SnPbGe2 [Pmm2], +0.8% uniaxial strain along [001] by GGA-PBE => cell volume per atom 31.6 A^3/atom
gallium(III) selenide [R-3c] by GGA-PBEsol => cell volume per atom 21.3 A^3/atom [experiment: Ga2Se3 (Cc): volume 24.56 Å³/atom (diffraction)]
Al2LuLaO6 [R32] by GGA-PBE => cell volume per atom 10.8 A^3/atom
GST [Cm], +3% equibiaxial strain in (001) by CHGNet 0.3.0 (machine-learned potential) => cell volume per atom 32.2 A^3/atom